Co3Fe (Pm-3m), on the lattice of Pt3Fe | GGA-PBEsol (remark: without LO-TO splitting) | highest zone-center phonon 138 cm⁻¹
KCu2VSe4 (Ama2, No. 40), under biaxial strain of -2% in the (100) plane | GGA-PBEsol (remark: doubtful) | electron effective mass 2.58 electron masses
alpha-Sn (Fd-3m) | GGA-PBE | volume 37 Å³ per atom; vs experimental value: volume = 34.19 Å³/atom (diffraction)
TiO (P42/mmc), at 10 GPa | GGA-PBEsol (remark: doubtful) | density of states within about 0.2 eV of the Fermi level 0.566 states/eV per atom
Hf3NbO8 (Amm2, No. 38) | MACE-MPA-0 (machine-learned potential) | volume 11 Å³ per atom
TaWB2 (R-3m, No. 166) | GGA-PBE | density of states within about 0.2 eV of the Fermi level 0.352 states/eV per atom | mean Fermi velocity 5.075 10⁵ m/s
YGa2 (P6/mmm, No. 191), +3% [0001] uniaxial strain, lateral dimensions fixed | GGA-PBEsol | density of states within about 0.2 eV of the Fermi level 0.397 states/eV per atom | mean Fermi velocity 6.541 10⁵ m/s | energy relative to the unstrained cell 5.572 meV/atom
Na2Hg (I4/mcm) | GGA-PBEsol (remark: doubtful) | density of states within about 0.2 eV of the Fermi level 0.424 states/eV per atom
BePb2S2Se (P3m1) | PET-OMAD-S (machine-learned potential) | volume 26 Å³ per atom
MnGeO3 (R3c), at 5 GPa | rigid-ion Morse (force field) (remark: not the ground state; doubtful) | volume 10 Å³ per atom; vs experimental value: MnGeO3 (Pbca) at ambient pressure: volume = 12.20 Å³/atom (diffraction)
zinc(II) oxide (ZnO), freestanding sheet | GGA-PBEsol | ionization energy 4.2 eV
CdFeCoF6 (C2/c, No. 15) | r²SCAN | largest spin moment on one atom 3.720 μB